When NbZrC [No. 156] is calculated with DFT (r2SCAN), the density of states within about 0.2 eV of the Fermi energy is 0.964 states/eV per atom, the Fermi velocity averaged over the Fermi surface is 2.872 10⁵ m/s, the directionally averaged bare plasma frequency is 4.288 eV, the bare in-plane plasma frequency ωp,ab is 4.414 eV, the intraband plasma energy for polarisation parallel to the c axis is 4.026 eV and the bulk resistivity × MFP, directional mean is 8.973 10⁻¹⁶ Ω m². We ran DFT-PBEsol on Mo3Ir [Pm-3n] (at 2.5 GPa) and found that its density of states within about 0.2 eV of the Fermi energy is 1.095 states/eV per atom. We ran DFT (LDA) on L10 NiFe (+0.5% biaxial strain in the (110) plane) and found that its density of states within about 0.2 eV of the Fermi energy is 0.601 states/eV per atom, its spin polarisation of the electronic states near the Fermi level is -39.37 %, its largest local magnetic moment (spin contribution) is 2.659 Bohr magnetons, its strain energy per atom is 0.475 meV per atom and its half-trace of the in-plane stress tensor (compression negative) is 1.229 GPa. As measured, unstrained NiFe (alloy, Fm-3m) has an ordered moment of 2.6 μB (for Fe, neutron diffuse scattering). We ran DFT (LDA) on NiCo2SiGe [P-6m2] (at 12 GPa) and found that its density of states within about 0.2 eV of the Fermi energy is 0.795 states/eV per atom. When IrZn2 [P-62m] is calculated with optB88-vdW, the density of states within about 0.2 eV of the Fermi energy is 0.406 states/eV per atom. We ran SCAN on Ti2PdSb3 [No. 115] and found that its density of states within about 0.2 eV of the Fermi energy is 0.681 states/eV per atom. When ScZrPd6 [No. 123] is calculated with HSE12, the density of states within about 0.2 eV of the Fermi energy is 0.136 states/eV per atom. When W3P [No. 223] is calculated with r2SCAN+SOC, the density of states within about 0.2 eV of the Fermi energy is 0.507 states/eV per atom. We ran rev-vdW-DF2 on ScPdSn [No. 216] (on the lattice of ScNiSn) and found that its density of states within about 0.2 eV of the Fermi energy is 0.914 states/eV per atom and its Fermi velocity averaged over the Fermi surface is 3.381 10⁵ m/s. We ran DFT (LDA) on W2PtRu [No. 38] and found that its density of states within about 0.2 eV of the Fermi energy is 0.879 states/eV per atom. We ran DFT-PBEsol on TmBi2O4Br [No. 123] (-1.5% biaxial strain in the (001) plane) and found that its density of states within about 0.2 eV of the Fermi energy is 0.765 states/eV per atom, its spin polarisation of the electronic states near the Fermi level is -100 %, its largest local magnetic moment (spin contribution) is 1.797 Bohr magnetons, its strain energy per atom is 5.762 meV per atom and its half-trace of the in-plane stress tensor (compression negative) is -3.630 GPa. We ran BEEF-vdW on hexagonal TaB2 (-1.2% biaxial strain in the (10-10) plane) and found that its density of states within about 0.2 eV of the Fermi energy is 0.349 states/eV per atom, its Fermi velocity averaged over the Fermi surface is 8.494 10⁵ m/s, its strain energy per atom is 5.565 meV per atom and its half-trace of the in-plane stress tensor (compression negative) is -8.035 GPa.